With GGA-PBEsol, we obtain for P1 Te15 V20 (Pm) a bulk modulus K of 72 GPa.

Calculations on the rubidium niobium oxide Rb5Nb12O32 (P2/m) with r2SCAN meta-GGA yield an E_form of -2.82 eV per atom.

Calculations on P on the S site in Cu1 Ga1 S4 Sr1 Zn1 (P31) with the study of a defect (r2SCAN, along one configuration coordinate) yield a room-temperature spectral width of the acceptor emission of 0.29 eV and a Huang–Rhys parameter S of the defect center of 8.7.

With r2SCAN meta-GGA, we obtain for Cu1 K2 Nb1 O3 Te1 (P4/nmm) a modulus of elasticity in shear of 33 GPa and a modulus of elasticity in tension of 83 GPa.

Calculations on the mercury cadmium telluride HgCdTe2 (I-42d) with r2SCAN+rVV10 yield an E_form of -0.34 eV per atom.

With r2SCAN meta-GGA, we obtain for the Tc-Fe-Al compound Tc3FeAl8 (P4/mmm) an RMS Fermi velocity v_F,rms of 2.72 10⁵ m/s, a Drude plasma frequency for E ∥ a of 2.50 eV, an ω_p (E ∥ b) of 2.50 eV and an intraband plasma frequency for c-axis polarisation of 2.95 eV.

With GGA-PBEsol, we obtain for a (02-21) slab of copper beryllium boride Cu2Be3B (R-3m) a surface formation energy of 1.79 J m-2.

Calculations on C3 Ca1 Eu4 P2 (Pnma) with r2SCAN meta-GGA yield a total magnetic moment per atom of 2.80 μB/atom.

Calculations on the lithium scandium ruthenium telluride LiScRuTe (F-43m) with r2SCAN meta-GGA yield a cell volume per atom of 17.8 Å^3/atom.

Calculations on Al1 As1 Ge1 O6(010) (Pmn21) with band alignment in G0W0 (on r2SCAN's bands) yield a G₀W₀ ionisation potential (IP) of 9.83 eV and an E_vac − E_CBM (G0W0, most stable face) of 5.65 eV.

Calculations on the copper oxide CuO (P-1) with r2SCAN+U+rVV10 yield a density of 6.74 g/cm3. Experiment gives CuO (C2/c) a density of 6.45 g/cm³ (298 K).

Calculations on the thallium titanium niobium oxide Tl6Ti5Nb7O30 (Cm) with r2SCAN meta-GGA yield a cell volume per atom of 14.9 Å^3/atom.

Calculations on the sodium copper telluride NaCuTe (P213) with r2SCAN+rVV10 yield an E_form of -0.48 eV per atom.

With r2SCAN meta-GGA, we obtain for ZrTaC2 (Fd-3m) an elongation of the Wulff shape of 1, an equilibrium crystal shape (ECS) flatness of 1, a mean specific surface energy of the Wulff polyhedron of 1.70 J m-2 and a formation energy at a particle size of 5 nm of -0.707 eV per atom.

Calculations on the barium indium oxide Ba3In2O6 (I4/mmm) with HSE06 hybrid DFT yield a calculated electronic band gap of 2.14 eV. Measurements on Ba3In2O6 (I4/mmm) find a band gap of 2.8 eV (tetragonal, powder).

Calculations on the lithium lutetium bismuth telluride Li2LuBiTe4 (P2/m) with r2SCAN+rVV10 yield a cell volume per atom of 28.4 Å^3/atom.